Simulation summary

formula & symmetry & case & theory & remark & result & observed \\
\hline
Zr₃C₂ & P6₃/mmc, no. 194 & - & GGA-PBEsol & - & crystallographic density Dx 6.401 g/cc; mean nearest-neighbor separation 2.257 Å; unit-cell parameter a 3.296 Å; length of lattice vector c 16.42 Å; mean radius of the first coordination shell around the zirconium site 2.297 Å & - \\
δ1-MoN & - & biaxial ε∥ = -1.5%, (0001) plane & GGA-PBE & - & density of states within about 0.2 eV of the Fermi energy 0.552 states/eV per atom; mean magnitude of the group velocity on the Fermi surface 6.346 10⁵ m/s; strain-induced change in total energy 9.139 meV atom⁻¹; mean in-plane stress (negative in compression) -10.00 GPa & - \\
wurtzite-stannite SnZnCu₂S₄ & - & - & GGA-PBE & - & ΔEf -0.45 eV per atom & SnZnCu2S4 (I-4): formation enthalpy = -468 kJ/mol (at 298 K, by reaction calorimetry from simple sulphides) \\
NbBSi₂ & R3m, no. 160 & biaxial ε∥ = +1.5%, (0001) plane & GGA-PBEsol & - & unit-cell parameter a 3.166 Å; length of lattice vector c 19.21 Å; crystallographic density Dx 4.777 g/cc; mean nearest-neighbor separation 2.298 Å; shortest center-to-vertex distance in the Nb coordination polyhedron 2.308 Å; maximum first-shell bond length around niobium 2.720 Å & - \\
AlIn₆As₇ & I-4m2, no. 119 & - & SevenNet-0 (machine-learned potential) & without LO-TO splitting & ω_max(Γ) 309 cm⁻¹ & - \\
TaN & Fm-3m, no. 225 & using the CrN cell parameters & LDA (VWN) & - & density of states within about 0.2 eV of the Fermi energy 0.330 states/eV per atom & - \\
CoPt2Ni & Cmmm & - & EAM (force field) & - & volume 12.8 A^3/atom & - \\
GaB₁₂C₂ & R-3m, no. 166 & - & GGA-PBE & doubtful: it includes the strain energy of another functional's geometry & ΔEf 0.00 eV per atom & - \\
K₂SiF₆ & Fm-3m, no. 225 & biaxial ε∥ = +0.5%, (111) plane & GGA-PBE & - & calculated bandgap energy 8.13 eV & unstrained K2SiF6 (Fm-3m): optical gap = 9.6 eV (powder, 7.3 K, exciton peak in synchrotron VUV luminescence excitation spectrum) \\
CrBeCsF₆ & P2₁/m, no. 11 & - & PBE+U & - & largest local magnetic moment (spin contribution) 2.910 μ_B & - \\
CoLiKO₂ & C2/m, no. 12 & - & PBE+U & - & unit-cell parameter a 10.91 Å; cell parameter along the b axis 3.375 Å; length of lattice vector c 8.315 Å; lattice parameter β (conventional cell) 120.3 deg & - \\
ZnCdTe₂ & R3m, no. 160 & - & r²SCAN & - & calculated lowest direct bandgap 1.446 eV & - \\
Ga2AlAsSb2 & P3m1 & - & DFT-LDA & - & hole effective mass (harmonic mean over directions) 0.083 m_e & - \\
YNi2B2C & I4/mmm & +2% biaxial strain in the (001) plane, other dimensions held & r²SCAN & - & calculated bandgap energy 0.00 eV & unstrained YNi2B2C (I4/mmm): band gap = 0 eV (a metal, no gap) \\
SnMgO₂ & P4/nmm, no. 129 & - & DFT-LDA & - & ΔEf -2.10 eV per atom & - \\
ZrHfH2 & Pmm2 & on the lattice of ZrTiH2 & TPSS & - & density of states within about 0.4 eV of the Fermi energy 0.460 states/eV per atom & - \\
Fe2PtPd & P4/mmm & - & MACE-MPA-0 (machine-learned potential) & - & GH 79.45 GPa; aggregate Young's modulus Y (VRH) 208.6 GPa; single-crystal elastic constant C11 265.7 GPa; single-crystal elastic constant C12 160.7 GPa; single-crystal elastic constant C13 148.5 GPa; single-crystal elastic constant C33 233.2 GPa & - \\
hexagonal MgCsCl₃ & - & (0001) biaxial strain, ε∥ = +1%, ε⊥ = 0 & r²SCAN & - & hole effective mass (harmonic mean over directions) 2.455 m_e & - \\
Al₃InAs₄ & Cm, no. 8 & +1% [001] uniaxial strain & SevenNet-l3i5+D3(BJ) (machine-learned potential) & - & volume 24.3 A^3/atom & - \\
MgSnZn2O4 & C2/m & at 8 GPa & GGA-PBE & - & volume 11.3 A^3/atom & - \\
TiGe & F-43m, no. 216 & - & HSEsol & - & calculated lowest direct bandgap 0.698 eV & - \\
β-Ag₂Te & P2₁/c, no. 14 & +1.5% shear, axes [010] and [100] & GGA-PBE & - & calculated bandgap energy 0.00 eV & unstrained Ag2Te (P21/c): band gap = 0.02 eV \\
Rb2PtS2 & Immm & -2.4% uniaxial strain along [100] & GGA-PBE & - & volume 26.9 A^3/atom & unstrained Rb2PtS2 (Immm): volume = 26.33 Å³/atom (diffraction) \\
Ge₃C₂ & Imm2, no. 44 & at a pressure of 4 GPa & rev-vdW-DF2 & - & density of states within about 0.2 eV of the Fermi energy 0.145 states/eV per atom & - \\